| compound | symmetry | theory | volume [Å³/atom] | observed |
|---|---|---|---|---|
| LiAlC | Fddd | DFT (r2SCAN) | 10.3 | - |
| NbW₈Cd | C2/m | DFT (r2SCAN) | 16.5 | - |
| VCoP | P6̄2m | DFT (r2SCAN) | 11.3 | - |
| Lu₁₄ZrTe₁₈ | P1 | r2SCAN+rVV10 | 28.7 | - |
| Mn2GeSi | P21 | DFT (r2SCAN) | 12.6 | - |
| Cs₂TlBiS₃ | P1̄ | r2SCAN+rVV10 | 35.8 | - |
| Nb₆As₅S₄ | P6̄2m | B3LYP | 19.6 | - |
| BiSbO₂S | P2₁/c | r2SCAN+D4 | 19.5 | - |
| Ni₃B | Pnma | revTPSS | 9.1 | volume = 9.48 Å³/atom (293 K, diffraction) |
| RbZr₂OTe₂ | P4/mmm | r2SCAN+rVV10 | 26.8 | - |
| NbMo2O6 | P42/mnm | r2SCAN+rVV10 | 11.4 | - |
| KCu₂PS₄ | Pmn2₁ | DFT (r2SCAN) | 23.4 | - |
| KIr₃O₆ | Cmcm | DFT (r2SCAN) | 15.6 | - |
| Lu2UHfO8 | I-4m2 | hybrid DFT (HSE06) | 11.6 | - |
| TiMo₂In₂C₂ | P6₃/mmc | DFT (r2SCAN) | 14.4 | - |
| Al2Cr4O9 | P321 | hybrid DFT (HSE06) | 9.2 | - |
| CaTi₃O₇ | P2₁/m | DFT (r2SCAN) | 11.8 | - |
| Sr₃Fe₂TiO₈ | P4/mmm | r2SCAN+U | 12.7 | - |
| Ag₇AuF₄ | P3m1 | DFT (r2SCAN) | 14.9 | - |
| In3W4Se11 | P-3 | vdW-DF3-opt2 | 23.7 | - |
| GaNbO₂ | P6̄m2 | DFT (r2SCAN) | 12.2 | - |
| Cu15Zn8InGe8S32 | P-4 | r2SCANh | 19.0 | - |
| HgCrMo₆Si₁₄N₂₈ | P6̄ | DFT (r2SCAN) | 13.8 | - |
| Li₆UZr₂N₆ | P3̄1m | DFT (r2SCAN) | 10.6 | - |